Computed values

When phi-AgIn2 (I4/mcm, No. 140) is calculated with LDA, the density of states within about 0.2 eV of the Fermi energy is 0.388 states/eV per atom.
When HfZrInAl (P4mm) is calculated with PET-OMat-S (machine-learned potential), the ΔE_f is -0.33 eV atom⁻¹.
When BiAlF6 (R-3, No. 148) (pressurized to 16 GPa) is calculated with GGA-PBEsol (remark: without LO-TO splitting), the highest phonon wavenumber at q = 0 (without LO–TO splitting) is 643 cm-1.
We ran GGA-PBEsol on MgCu4P2 (P4_2/mnm, No. 136) (ε_biax = -2.4% in the (001) plane) and found that its computed band gap is 0.00 eV.
We ran GGA-PBEsol on Cu5NiSn3Sb3 (R3) and found that its atomic volume is 18.3 Å³/atom.
We ran RPA@r2SCAN on CsKPdH2 (R3m, No. 160) and found that its ΔE_f is -0.26 eV atom⁻¹.
Experiment gives unstrained CuInS2 (I-42d) a highest zone-centre phonon of 328 cm⁻¹ (infrared spectroscopy). We ran HSE on CuAu-ordered CuInS2 (ε_biax = +3% in the (110) plane) (remark: without LO-TO splitting) and found that its highest phonon wavenumber at q = 0 (without LO–TO splitting) is 300 cm-1.
In the lab, VS (Pnma) shows a volume of 14.11 Å³/atom (diffraction). We ran r²SCAN on VS (Pnma) and found that its atomic volume is 13.5 Å³/atom.
When ZrTi2Ni3Si3 (P3m1) (+3% biaxial strain in the (0001) plane) is calculated with r²SCAN, the cell parameter a is 4.093 Å, the unit-cell edge length c is 9.604 Å, the calculated density is 5.331 g cm⁻³, the average nearest-neighbor distance is 2.387 Å, the shortest center-to-vertex distance in the Zr coordination polyhedron is 2.510 Å and the maximum first-shell Zr–neighbour separation r_max is 2.514 Å.
We ran rMS-RPBEl on AlSb (P63/mmc) (+2% biaxial strain in the (0001) plane, other dimensions held) (remark: doubtful) and found that its strain energy E_s is 8.172 meV/atom.
We ran r2SCAN+SOC on Al4NP2Sb (P-4m2, No. 115) (ε_biax = -1.6% in the (110) plane) and found that its computed smallest valence-to-conduction band gap at the same k-point is 0.600 eV.
We ran r²SCAN on Hf3Rh6ZnGa2 (Immm, No. 71) and found that its density of states within about 0.4 eV of the Fermi energy is 0.521 states/eV per atom and its largest normal-mode wavenumber at the simulation cell's Brillouin-zone center is 204.4 cm-1.
When Th2NPO (P3m1, No. 156) is calculated with SevenNet-0 (machine-learned potential), the atomic volume is 19.3 Å³/atom.
When CdY3N (Pmmm, No. 47) is calculated with HSE, the Debye temperature Θ_D from the average sound velocity is 298.2 K.
When ordered Hf0.5Ti0.5B2 (Immm, No. 71) is calculated with GGA-PBEsol, the bulk modulus B is 261 GPa.
When Sc3RuPt2 (P4/mmm) is calculated with GGA-PBEsol, the density of states within about 0.2 eV of the Fermi energy is 0.369 states/eV per atom, the VRH shear modulus G is 58.67 GPa, the Hill Young's modulus E_H is 156.6 GPa, the elastic modulus C11 is 220.4 GPa, the elastic modulus C12 is 143.0 GPa and the elastic modulus C13 is 111.1 GPa.
We ran PET-OMat-S (machine-learned potential) on Y3ScCu4Si4 (C2/m) and found that its Debye temperature Θ_D from the average sound velocity is 431.8 K.
When K2ThI2Br4 (C2/m) is calculated with r2SCAN+D3(BJ), the calculated density is 3.779 g cm⁻³, the average nearest-neighbor distance is 2.995 Å, the cell parameter a is 8.307 Å, the b lattice parameter is 14.00 Å, the unit-cell edge length c is 6.692 Å and the angle between the a and c axes of the conventional cell is 93.89 deg.
In the lab, unstrained SiC (3C, F-43m) shows a smallest direct gap of 6.0 eV (298 K). We ran GFN1-xTB (tight binding) on 27R-SiC (R3m, No. 160) (ε_biax = +1.6% in the (0001) plane) and found that its computed smallest valence-to-conduction band gap at the same k-point is 3.073 eV.
In experiments on ZnCN2 (I-42d), the band gap is 4.32 eV (indirect gap). When ZnCN2 (I-42d, No. 122) is calculated with MS1, the computed band gap is 3.82 eV.
We ran r2SCAN+D3(BJ) on TaNbPt3 (Cmcm, No. 63) and found that its atomic volume is 15.8 Å³/atom.
When Hf2N (P-3m1, No. 164) is calculated with GGA-PBEsol, the ΔE_f is -1.33 eV atom⁻¹.
When KNa2CuO2 (I4/mmm, No. 139) is calculated with AFQMC, the atomization energy per atom is 3.265 eV atom⁻¹.
When MnP-type NiGe is calculated with r²SCAN, the lowest ω_opt(Γ) (< 0 if imaginary) is 104.5 cm-1.
When ordered MgSe0.8Te0.2 (R3m, No. 160) is calculated with PET-OMat-S (machine-learned potential), the lowest ω_opt(Γ) (< 0 if imaginary) is 29.28 cm-1.
We ran r²SCAN on BePbN2 (I-42d, No. 122) and found that its effective mass of electrons is 0.10 m_0.
We ran HISS on Pd5SnSi (P4/mmm) and found that its atomic volume is 15.5 Å³/atom.
When HfMo5 (P4/mmm, No. 123) is calculated with GGA-PBEsol, the atomic volume is 16.1 Å³/atom.
When ScHfMo4 (F-43m, No. 216) is calculated with optB88-vdW, the density of states within about 0.2 eV of the Fermi energy is 0.744 states/eV per atom.
When MgAlIn2 (I-4m2, No. 119) (ε_biax = +1.5% in the (001) plane) is calculated with TM, the atomic volume is 21.5 Å³/atom.
When ZrGeO4 (Cmmm, No. 65) ((010) in-plane biaxial strain of -2.25%, no out-of-plane cell relaxation) is calculated with GGA-PBEsol, the computed smallest valence-to-conduction band gap at the same k-point is 1.617 eV.
We ran LDA on ReMoS3Te (P3m1, No. 156) (pressurized to 3 GPa) and found that its density of states within about 0.2 eV of the Fermi energy is 0.335 states/eV per atom.